Simulation summary

InGaAl3Sb5 (R3m), R3m order with 7% unlike pairs by HSE06 => calculated band gap Eg 0.7 eV
RuNiCu5Al (Pmm2) by SG4 => calculated band gap Eg 0.0 eV
Pd5Ag2Te (I4mm), -1.2% uniaxial strain along [001] by HISS => calculated band gap Eg 0.0 eV
TiSnPtSe6 (P312), at 6 GPa by HSE06 => calculated band gap Eg 0.0 eV
Cr3NbHf2N6 (P3m1), at 7.5 GPa by rMGGAC => calculated band gap Eg 0.0 eV
CuAgB2Se4 (I-4), +1% biaxial strain in the (001) plane by ωB97X => calculated band gap Eg 7.0 eV
cuprous aluminum tetrabromide (I-4) by HSE06 => calculated band gap Eg 4.2 eV [lab value: CuAlBr4 (P-42c): optical gap 4.39 eV (powder, diffuse reflectance onset)]
SrCa2In2As4 (P-1), P-1 order by B3PW91 => calculated band gap Eg 1.2 eV
Co3Cu2In (C2/m) by PBEsol+DMFT => calculated band gap Eg 0.0 eV
Sn2Ge5Se3Te4 (Cm), +1% biaxial strain in the (100) plane by HSE06 => calculated band gap Eg 0.2 eV
Be2Zn3S4Te (R3m) by PBEsol => calculated band gap Eg 1.4 eV
SnCd2S2Se (I4mm), +1.5% biaxial strain in the (110) plane, other dimensions held by HSE06 => calculated band gap Eg 0.0 eV
Cs2TeO2F4 (I4/mmm) by B3PW91 => calculated band gap Eg 5.6 eV
CrPt2 (Cm) by HSE06 => calculated band gap Eg 0.0 eV
Ba5Ga (P4/mmm) by optPBE-vdW => calculated band gap Eg 0.0 eV
Sb2CuTe4 (P3m1) by HSE06 => calculated band gap Eg 0.0 eV
Ti2MnNi2CoAl2 (P-4m2) by LDA => calculated band gap Eg 0.0 eV
CdSnGe2P3As (P1) by HSE06 => calculated band gap Eg 0.0 eV
Hf3TiCr2Si4 (Amm2) by PBEsol => calculated band gap Eg 0.0 eV
Pb3Cd2S5 (I4/mmm), -0.75% biaxial strain in the (100) plane by HSE06 => calculated band gap Eg 1.1 eV
CdTiSeO6 (P-31c), on the lattice of CdTiTeO6 by DD-RSH-CAM => calculated band gap Eg 4.1 eV
SnClI (Pnma), -0.5% uniaxial strain along [010] by LDA => calculated band gap Eg 2.3 eV
NiZnGe6N6 (Fm-3m) by B3PW91 => calculated band gap Eg 1.3 eV
Pd3Mn7 (C2/m), on the lattice of Pd3Ni7 by r²SCAN => calculated band gap Eg 0.0 eV
ZrTaSn2S8 (P2/m) by LDA => calculated band gap Eg 0.0 eV
Nb8Rh (I4/mmm) by HSE06 => calculated band gap Eg 0.0 eV
La2PbI2 (R-3m), +1% biaxial strain in the (001) plane by evGW0@r2SCAN => calculated band gap Eg 0.7 eV
niobium(II) sulfide (P63/mmc), started as wurtzite by HSEsol => calculated band gap Eg 0.0 eV
In3GaTe3Se (Cm), +0.75% uniaxial strain along [010] by r²SCAN => calculated band gap Eg 0.0 eV
K3BiAs6Se12 (P-3), -1% uniaxial strain along [1-100] by HSE06 => calculated band gap Eg 2.2 eV
TlCrO2Cl2 (Pmm2), spins alternating (001) planes by HSE06 => calculated band gap Eg 2.6 eV
C10H10Cl4N2Zn (P21/c) by PBEsol+D3 => calculated band gap Eg 2.0 eV